formula & symmetry & case & functional & remark & result & observed \\
\hline
CdGeTeO6 & P312 & neutral vacancy on the oxygen sublattice, 27-site supercell & r2SCAN0 & - & calculated max. energy gap near E_F 3.900 eV; calculated gap between the highest occupied and lowest unoccupied levels 3.900 eV & - \\
K2PbSSe & P-1 & neutral vacancy on the sulfur sublattice, 30-site supercell & AK13 & - & calculated max. energy gap near E_F 1.325 eV; calculated gap between the highest occupied and lowest unoccupied levels 1.325 eV & - \\
Sr2Zr3O8 & C2/m & scandium at the zirconium position (site 2 of 2), substituted fraction x = 1/6 & PBEsol & doubtful: the moment doesn't fit the electron count, so bands are partly filled on this k-mesh & calculated max. energy gap near E_F 3.887 eV; calculated gap between the highest occupied and lowest unoccupied levels 0.000 eV & - \\
thortveitite-type YDS & - & chromium at the silicon position, 16.7% Cr substitution & HSE12 & - & calculated max. energy gap near E_F 4.869 eV; calculated gap between the highest occupied and lowest unoccupied levels 4.869 eV; total magnetization of the cell 2 μ_B; maximum spin magnetic moment on a single atom 1.633 μ_B & - \\
Ca3SiO & Imma & hydrogen at the oxygen position, substituted fraction x = 1/6 & HSE06 & - & calculated max. energy gap near E_F 0.733 eV; calculated gap between the highest occupied and lowest unoccupied levels 0.000 eV & undoped Ca3SiO (Imma): band gap 0.87 eV (powder, diffuse reflectance) \\
YTlSeTe & R3m & tin at the yttrium position, substituted fraction x = 1/7 & r2SCAN & - & calculated max. energy gap near E_F 1.302 eV; calculated gap between the highest occupied and lowest unoccupied levels 0.000 eV & - \\
CuB2SnO6 & P-1 & - & HSE06 & doubtful & calculated max. energy gap near E_F 3.910 eV & - \\
orthorhombic copper metagermanate & - & palladium at the germanium position, 12.5% Pd substitution & PBEsol & not the ground state; doubtful & calculated max. energy gap near E_F 0.348 eV & undoped CuGeO3 (Pmma): optical gap 3.5 eV (roughly, at an unstated temperature, from the absorption edge) \\
Pb7S3Se4 & C2/m & Br substituting for S (site 1 of 2), 1 in 9 & HSE06 & doubtful: the k-mesh, or the interpolation on it, may be too coarse & calculated max. energy gap near E_F 0.779 eV & - \\
V4HfTiO10 & Amm2 & - & HSE06 & - & calculated max. energy gap near E_F 2.148 eV; calculated gap between the highest occupied and lowest unoccupied levels 2.148 eV; maximum spin magnetic moment on a single atom 1.646 μ_B & - \\
Hg3STe2 & Cm & neutral vacancy on the sulfur sublattice, 36-site supercell & PBE0 & - & calculated max. energy gap near E_F 1.561 eV; calculated gap between the highest occupied and lowest unoccupied levels 1.561 eV & - \\
A-type yttrium(III) oxide & - & silver at the yttrium position, substituted fraction x = 1/12 & DD-RSH-CAM & - & calculated max. energy gap near E_F 3.631 eV; calculated gap between the highest occupied and lowest unoccupied levels 2.714 eV; total magnetization of the cell 2 μ_B; maximum spin magnetic moment on a single atom 0.538 μ_B & undoped Y2O3 (bixbyite, Ia-3): band gap 5.5 eV \\